r2SCAN meta-GGA gives PtMoTe4 (space group #187) ((0001) plane strained biaxially by +2%) a density of states within about 0.2 eV of the Fermi level of 0.502 states/eV per atom. vdW-DF2 gives Ni3Sn3Bi (space group #8) a volume of 22.1 Å³/atom. PBE+U gives Ag2FeC2O6 (space group #148) a net moment of 0.00 μB/atom. DFT (PBE) gives IrPt2 (space group #71) ((001) plane strained biaxially by +1%) a lattice constant a of 2.827 Å, a lattice constant b of 3.953 Å, a lattice constant c of 8.255 Å, a density of 20.96 g/cm³, a mean distance to the nearest neighbour of 2.739 Å and a shortest distance from Ir to its first shell of neighbours of 2.765 Å. DFT (PBEsol) predicts that ordered Ba0.5Ca0.5RuO3 (space group #121) has a net moment of 0.37 μB/atom. DFT-LDA predicts that InBi (space group #194) has a volume of 29.5 Å³/atom. In the lab, InBi (P4/nmm) shows a volume of 29.88 Å³/atom (diffraction). DFT (PBEsol) predicts that TaVO5 (space group #107) (P = 4 GPa) has a lattice constant a of 5.078 Å, a lattice constant c of 8.994 Å, a density of 4.466 g/cm³, a mean distance to the nearest neighbour of 1.784 Å, a shortest distance from O to its first shell of neighbours of 1.734 Å and a longest distance from O to its first shell of neighbours of 1.912 Å. DFT (PBEsol) predicts that CoCrO4 (space group Pnma) has a mean distance to the nearest neighbour of 1.706 Å.